| Formula | Symmetry | System | Functional | Remark | Highest zone-center phonon frequency [cm⁻¹] | experiment |
|---|---|---|---|---|---|---|
| MgZn$_{2}$Se$_{3}$ | P3m1, trigonal | - | DFT (LDA) | without LO-TO splitting | 318 | - |
| Na$_{2}$V$_{3}$S$_{6}$Te | P$\bar{6}$2m, hexagonal | - | PET-MAD-S 1.6 (machine-learned potential) | without LO-TO splitting | 464 | - |
| TiW | Cmmm | +3% biaxial strain in the (010) plane | DFT-PBE | without LO-TO splitting | 210 | - |
| alpha-Sn | - | - | optB86b-vdW | without LO-TO splitting | 180 | Sn (alpha (diamond cubic), Fd-3m): highest zone-centre phonon = 196.7 cm⁻¹ (film, 300 K, Raman mapping) |
| CdI2-type MgI$_{2}$ | P$\bar{3}$m1, trigonal | (0001) plane strained biaxially by +0.8% | r2SCAN+D3(BJ) | without LO-TO splitting | 259 | - |
| ReMoO$_{6}$ | P4mm, tetragonal | - | PET-OMat-S (machine-learned potential) | without LO-TO splitting | 911 | - |
| ScCa$_{2}$TaO$_{6}$ | Pmm2, orthorhombic | - | MACE-MPA-0 (machine-learned potential) | without LO-TO splitting | 794 | - |
| hexagonal close-packed Li | - | - | PET-OMAD-S (machine-learned potential) | without LO-TO splitting | 326 | - |
| TiPtS$_{4}$ | P2/m, monoclinic | - | PBE+D3(BJ) | without LO-TO splitting | 341 | - |
| ordered Hg$_{0.5}$Cd$_{0.5}$S$_{0.5}$Te$_{0.5}$ | P3m1, trigonal | - | MACE-MPA-0 (machine-learned potential) | without LO-TO splitting | 219 | - |
| HfGeO$_{4}$ | Cmmm, orthorhombic | - | SevenNet-0 (machine-learned potential) | without LO-TO splitting | 767 | - |
| Ru$_{2}$CoNiSi$_{8}$ | R3m, rhombohedral | - | PET-OMat-S (machine-learned potential) | without LO-TO splitting | 357 | - |
| Ba$_{2}$ZrFeO$_{6}$ | Fm$\bar{3}$m, cubic | - | MACE-MPA-0 (machine-learned potential) | without LO-TO splitting | 624 | - |
| WS$_{2}$ | - | 2D form | DFT-PBE | without LO-TO splitting | 426 | - |
| zinc-blende Si$_{0.5}$Ge$_{0.5}$ | - | (001) plane strained biaxially by +1.5% | PET-MAD-S 1.6 (machine-learned potential) | without LO-TO splitting | 405 | Si0.5Ge0.5 (diamond-type random alloy, Fd-3m): highest zone-centre phonon = 490 cm⁻¹ (film, 300 K, Raman scattering) |
| Pd2NI | P42 | - | PET-MAD-S 1.6 (machine-learned potential) | without LO-TO splitting | 771 | - |
| ordered Hf$_{0.5}$Zr$_{0.5}$S$_{2}$ | - | 2D form, uniaxial strain of +0.8% parallel to the shortest primitive vector | MACE-MPA-0 (machine-learned potential) | without LO-TO splitting | 312 | - |
| PtCoSi | F-43m | - | DFT-PBE | without LO-TO splitting | 371 | - |
| GaCuS2 | P3m1 | - | DFT-PBEsol | without LO-TO splitting | 387 | GaCuS2 (chalcopyrite, I-42d): highest zone-centre phonon = 372 cm⁻¹ (Raman spectroscopy) |
| TaVN$_{2}$ | P$\bar{6}$m2, hexagonal | - | PET-OMAD-S (machine-learned potential) | without LO-TO splitting | 639 | - |
| ordered Ge$_{0.5}$Si$_{0.5}$C | P$\bar{6}$m2, hexagonal | uniaxial [0001] strain of -1% | PBEsol+D3(BJ)-ATM | without LO-TO splitting | 938 | - |
| L10 NiCu | - | (001) plane strained biaxially by -0.8% | DFT (LDA) | without LO-TO splitting | 300 | - |
| YScTi$_{2}$O$_{6}$ | P2$_{1}$/c, monoclinic | - | MACE-MPA-0 (machine-learned potential) | without LO-TO splitting | 582 | - |
| LaHfNO$_{2}$ | Pmma, orthorhombic | - | MACE-MPA-0+D3(BJ) (machine-learned potential) | without LO-TO splitting | 923 | - |